First-principles data

1. scheelite-type PbWO4 in I41/a: DFT-PBE lattice constant a 5.538 Å, lattice constant c 12.27 Å, density 8.031 g/cm³, mean distance to the nearest neighbour 1.942 Å, mean distance from W to its 4 nearest neighbours 1.800 Å [measured: a = 5.46, c = 12.002 Å (1 K, diffraction), density = 8.23 g/cm³ (scheelite, single crystal, X-ray density, X-ray diffraction)]
2. SnSi<sub>2</sub>Ge<sub>3</sub> in P3m1, no. 156, (11-20) surface, slab thickness 8.2 Å, H-passivated: DFT (LDA) ionization potential 4.40 eV
3. Zn<sub>2</sub>PBr in R3m, no. 160, Si-for-P substitution (SiP), 1 in every 7, with +1% equibiaxial strain parallel to (0001) in the ordered crystal's frame: DFT-PBE substitution energy 1.73 eV
4. SnSi<sub>3</sub> in P-3m1, no. 164, Ge-for-Si substitution (GeSi) (next to 4 Si), substitution level 1/24: DFT-PBE (remark: doubtful: it includes the strain energy of another functional's geometry) substitution energy -0.06 eV
5. Fe<sub>3</sub>Ni<sub>2</sub> in Immm, no. 71, (001) surface, film thickness 6.7 Å: vdW-DF-cx magnetic moment 1.89 μB/atom
6. Sc<sub>4</sub>O<sub>3</sub>Se<sub>2</sub>S in C2, no. 5, (100) surface, film thickness 8.8 Å: DFT-PBE (remark: doubtful: the cells may differ in a second way, such as a distortion that only some of them made, so their differences needn't come from the stated change) ionization potential 5.83 eV
7. Rb2PtI6 in Fm-3m, neutral I vacancy, 36-atom cell: DFT-PBEsol mean outward shift of the defect site's first shell of neighbours 0.051 Å, largest shift of a host atom 0.193 Å
8. Ce<sub>2</sub>SnSiO<sub>8</sub> in I-4m2, no. 119: SevenNet-l3i5 (machine-learned potential) bulk modulus 137 GPa
9. wurtzite InP in P63mc, Ge substituting for P, 25% Ge: DFT-HSE06 (remark: doubtful) net spin moment of the cell 0.000 μB, largest spin moment on one atom 0.000 μB
10. dhcp Co in P63/mmc, (0001) surface, 13.9 Å film: DFT-PBE work function 5.04 eV [measured: Co (hcp, P63/mmc): work function = 5.1 eV ((0001) face, 300 K, photoemission)]
11. wurtzite AlN in P63mc, (11-20) surface, 6.3 Å film: DFT-PBEsol ionization potential 5.90 eV [measured: AlN (P63mc): ionisation energy = 9.5 eV (air-exposed epitaxial film, unchanged after sputter and anneal, synchrotron ARUPS)]
12. Al2Cu in C2/m: DFT-PBE (remark: doubtful) density of states within about 0.4 eV of the Fermi level 0.341 states/eV per atom
13. W<sub>2</sub>MoN<sub>3</sub> in P-6m2, no. 187, neutral Mo monovacancy (VMo), (0001)-oriented, in-plane biaxial strain of +2%, supercell size 24 atoms: DFT-PBE density of states within about 0.4 eV of the Fermi level 0.462 states/eV per atom
14. TaNbC<sub>2</sub> in R-3m, no. 166, (11-20) surface, film thickness 6.3 Å: DFT-PBEsol calculated band gap 0.00 eV
15. Hf<sub>3</sub>ZrO<sub>8</sub> in P1, no. 1: DFT-PBE density 8.881 g/cm³, mean distance to the nearest neighbour 2.083 Å, lattice constant a 5.153 Å, lattice constant b 5.204 Å, lattice constant c 5.338 Å, mean distance from Hf to its 7 nearest neighbours 2.154 Å
16. ZrSn<sub>2</sub>S<sub>5</sub>Se in P3m1, no. 156, As-for-S substitution (AsS) (site 2 of 5), As doping level: 5%: PBE+D3(BJ) lattice constant a 3.683 Å, lattice constant c 17.61 Å, mean distance from the doped site to its 3 nearest neighbours 2.733 Å, change in volume per atom 0.749 %
17. NbSi in Fm-3m, no. 225: DFT-PBE calculated band gap 0.00 eV
18. PdTeSe in P3m1, no. 156, (11-20) surface, film thickness 7.8 Å: PET-OMat-S (machine-learned potential) surface energy 0.59 J/m2
19. CdMgS2 in P3m1: HSEsol calculated widest gap near the Fermi level 2.894 eV, calculated gap between filled and empty levels 2.894 eV
20. CsOs<sub>2</sub>O<sub>6</sub> in I4<sub>1</sub>/amd, no. 141, neutral Cs monovacancy (VCs), relative to the pure elements, supercell of 36 atoms: MACE-MPA-0 (machine-learned potential) formation energy 3.14 eV
21. Al4PAs3 in Pmm2, neutral P vacancy, 32-atom cell: DFT (LDA) (remark: doubtful: the moment doesn't fit the electron count, so bands are partly filled on this k-mesh) net spin moment of the cell 0.697 μB, largest spin moment on one atom 0.177 μB
22. BiInSe3 in C2/m, sheet, 2 layers: HSE06@PBE calculated band gap 0.90 eV [measured: BiInSe3 (alloy, R-3m): band gap = 0.85 eV (film, optical)]
23. titanium orthosilicate (TiSiO<sub>4</sub>) in Cmmm, no. 65, (010) surface, film thickness 6.2 Å: DFT (LDA) ionization potential 8.04 eV
24. TiNiGe<sub>2</sub> in Pmn2<sub>1</sub>, no. 31, (100) surface, film thickness 5.8 Å: DFT-r2SCAN density of states within about 0.2 eV of the Fermi level 0.751 states/eV per atom